We ran LDA on Zr2SeTe3 (No. 156) and found that its DOS within ~0.4 eV of EF is 0.331 states/eV per atom. We ran r²SCAN on cobalt manganese titanium antimonide (Co4Mn2TiSb) (No. 123) (1 + 1 superlattice) (remark: doubtful) and found that its DOS within ~0.4 eV of EF is 0.223 states/eV per atom, its electron spin polarization in an energy window around EF is 88.55 % and its highest spin moment of any atom is 3.656 μB. When strontium lanthanum germanide (SrLaGe4) (No. 191) (2 + 2 superlattice) is calculated with PBE, the DOS within ~0.4 eV of EF is 0.476 states/eV per atom. When Ni2Pd2SeSTe2 (No. 156) (2 + 2 superlattice) is calculated with PBE+D2, the DOS within ~0.4 eV of EF is 0.612 states/eV per atom. We ran WC on titanium cobalt silicide (TiCoSi) (No. 62) and found that its DOS within ~0.4 eV of EF is 0.762 states/eV per atom. We ran LDA+SOC on MoWP2SbAs (No. 8) (1 + 1 superlattice) and found that its DOS within ~0.4 eV of EF is 0.427 states/eV per atom. When Si3Ge3Sn2 (No. 7) (2 + 2 superlattice) is calculated with PBEsol, the DOS within ~0.4 eV of EF is 0.132 states/eV per atom. We ran r²SCAN+D3(BJ) on PbSnCSi (No. 6) (2 + 2 superlattice) and found that its DOS within ~0.4 eV of EF is 0.159 states/eV per atom. When CoIrNi2Cu4 (Pm) (1 + 1 superlattice) is calculated with LDA, the DOS within ~0.4 eV of EF is 1.014 states/eV per atom, the electron spin polarization in an energy window around EF is -32.62 % and the highest spin moment of any atom is 1.366 μB. When TaSF2 (No. 123) is calculated with PBEsol (remark: doubtful), the DOS within ~0.4 eV of EF is 0.438 states/eV per atom. When body-centered cubic molybdenum is calculated with PBE, the DOS within ~0.4 eV of EF is 0.663 states/eV per atom, the Drude ħω_p (rms average over x, y and z) is 8.827 eV and the orientation-averaged ρλ product is 5.867 10⁻¹⁶ Ω m². Experiment gives it a plasma energy of 7.5 eV. Experiment gives Mo (Im-3m) a product of resistivity and mean free path of 7.7 10⁻¹⁶ Ω m² (film, 295 K, by Fuchs' model, Fuchs-Sondheimer fit of resistivity against thickness). We ran PBEsol on Zr2Ti2NbWN6 (P3m1) (1 + 1 superlattice) and found that its DOS within ~0.4 eV of EF is 0.430 states/eV per atom.